Q: What does DFT-PBEsol give for NaTl-type LiZn (space group Fd-3m) (+1.8% shear strain between [001] and [110])?
A: The density of electronic states g(E) within roughly 0.2 eV on either side of the Fermi level is 0.305 states/eV per atom, the mean carrier speed at the Fermi energy is 10.14 10⁵ m/s, the direction-averaged Drude plasma frequency is 7.955 eV, the product of resistivity and electron mean free path, averaged over directions is 8.306 10⁻¹⁶ Ω m², the energy difference ΔE with respect to the unstrained lattice is 0.613 meV/atom and the shear stress component is 0.878 GPa.

Q: What does PET-OMAD-S (machine-learned potential) give for In₂AlNAs₂ (space group I-4m2, no. 119) (remark: without LO-TO splitting)?
A: The highest Γ-point phonon frequency is 420 cm⁻¹.

Q: What does EAM (force field) give for L12 MgAg₃ (space group Pm-3m, no. 221) (ε_biax = -1.6% in the (001) plane)?
A: The V/N is 18.1 Å³ per atom.
As measured, unstrained MgAg3 (Pm-3m) has a volume of 17.34 Å³/atom (diffraction).

Task: estimate the DFT-PBE result for white tin (elemental tin) (under biaxial strain of +2% in the (001) plane, other dimensions fixed).
Answer: density of electronic states g(E) within roughly 0.2 eV on either side of the Fermi level 0.492 states/eV per atom and mean carrier speed at the Fermi energy 12.55 10⁵ m/s

Task: estimate the SCAN result for antifluorite dipotassium telluride.
Answer: electron effective mass m* 0.31 m_e

Q: What does DFT (LDA) give for L12 Ni₃Ge (under uniaxial strain of +2.4% in the [111] direction)?
A: The mean carrier speed at the Fermi energy is 1.632 10⁵ m/s.

Task: estimate the DFT-PBEsol result for cubic aluminium arsenide (under biaxial strain of -2.25% in the (001) plane, other dimensions fixed).
Answer: computed lowest direct bandgap 2.210 eV
When unstrained AlAs (zincblende, F-43m) is measured, the smallest direct gap is 3.0 eV.

Q: What does DFT-PBEsol give for alpha-titanium (ε_biax = +1.6% in the (0001) plane)?
A: The minimum optical phonon frequency ω_min at the Γ point (imaginary modes negative) is 132.8 cm⁻¹.

Task: estimate the DFT-PBEsol result for cubic argentous oxide (space group Pn-3m, no. 224).
Answer: minimum optical phonon frequency ω_min at the Γ point (imaginary modes negative) 43.69 cm⁻¹

Q: What does GW (G0W0 from PBE) give for rock-salt PbSe (space group Fm-3m) (+0.75% biaxial strain in the (001) plane)?
A: The computed lowest direct bandgap is 0.650 eV.
When unstrained PbSe (rocksalt, Fm-3m) is measured, the smallest direct gap is 0.29 eV (300 K).

Q: What does PET-OMAD-S (machine-learned potential) give for Lu₃InC (space group Pm-3m, no. 221) (remark: without LO-TO splitting)?
A: The highest Γ-point phonon frequency is 388 cm⁻¹.

Task: estimate the PBEsol on HSE06 bands + SOC result for wurtzite indium mononitride (space group P6₃mc, no. 186) (under uniaxial strain of +1.2% in the [11-20] direction) (remark: doubtful).
Answer: hole mobility along the stress direction at 300 K 46.65 cm2/V·s
Experimentally, unstrained InN (wurtzite, P63mc) has a hole mobility of 30 cm²/(V s) (300 K).